Calculated properties

Within PET-OMat, harmonic, on a structure that the potential relaxed and DFT didn't, spinel TiCo₂O₄ in Fd3̄m is found to have a minimum optical mode frequency at Γ from a machine-learning force field (MLFF, imaginary modes negative) of 135 1/cm, a MLIP highest zone-center phonon frequency without the non-analytical correction of 727 1/cm, a lowest phonon frequency at cell-doubling wavevectors from a machine-learning potential (negative if imaginary) of 103 1/cm, a largest imaginary phonon frequency from a machine-learning potential (given as negative, 0 if none) of 0 1/cm, a highest phonon frequency from a machine-learned interatomic potential of 753 1/cm and a ⟨ωph⟩ (ML potential) of 333 1/cm. In experiments on TiCo2O4 (alloy, Fd-3m), the highest zone-centre phonon is 701.8 cm⁻¹ (Raman).
Within PBE, ZnP₂O₆ in C2/c is found to have a formation energy from the elements of -2.0 eV/atom. Measurements on ZnP2O6 (phase not stated) find a formation enthalpy of -497.9 kcal/mol (single crystal, 298.15 K).
Within r2SCAN, CdNa₂Cl₄ in I4̄2d is found to have a mass density of 2.78 g/cm3, an energy above the convex hull of competing phases of 38 meV atom⁻¹ and a cohesive energy of 2.96 eV/atom.
Within r2SCAN, Co₁₆Ti₆Si₇ in R3̄m is found to have a formation energy from the elements of -0.6 eV/atom.
Within r2SCAN, RhMoAs in Pnma is found to have a volume of 15 A^3/atom.
Within r2SCAN, AuPdF₅ in P1̄ is found to have a mass density of 6.26 g/cm3 and a cohesive energy of 2.98 eV/atom.
Within r²SCAN+rVV10, CuLi₄O₂F₃ in C2/m is found to have a net magnetic moment μ of 0.0 μ_B/atom.
Within HSE06, Pb₄SBr₆ in Imm2 is found to have a calculated energy gap of 2.9 eV.
Mg₂SrN₂ in P3̄m1 was studied in HSE06, where its calculated smallest direct band-gap energy Eg,dir equals 2.95 eV, its mass density equals 3.83 g/cm3 and its energy above the convex hull of competing phases equals -22 meV atom⁻¹.
GdPt3 in Pm-3m was studied in r2SCAN, where its maximum local moment m_max equals 7.01 Bohr magnetons, its magnetization equals 0.00 T, its abs(P(EF)) equals 0.0 % and its ferromagnetic stabilization energy relative to the lowest competing magnetic order equals -5 meV per magnetic atom.
spinel MgLu₂Se₄ was studied in G0W0@r²SCAN, where its minimum direct band gap Eg (G0W0 on r2SCAN) equals 3.06 eV and its Eg,dir − Eg (G0W0 on r2SCAN) equals 0.00 eV.
Ba4CoTaO8 in Cmmm was studied in r²SCAN+U, where its calculated smallest direct band-gap energy Eg,dir equals 1.86 eV.
Within PBEsol, Cd₂CaP₂ in P3̄m1 is found to have a net magnetic moment μ of 0.0 μ_B/atom.
Within r2SCAN, Fe₂MnBa₃O₉ in P3̄m1 is found to have a mass density of 6.23 g/cm3, an energy above the convex hull of competing phases of 15 meV atom⁻¹, a cohesive energy of 5.32 eV/atom and a DOS(EF) of 0.15 per eV per atom.
Within r2SCAN, LuPt6AgB2 in P6/mmm is found to have a mass density of 16.40 g/cm3, a cohesive energy of 6.00 eV/atom and a DOS(EF) of 0.21 per eV per atom.
Si₂P₃H₅ in R3 was studied in r2SCAN, where its volume equals 20 A^3/atom.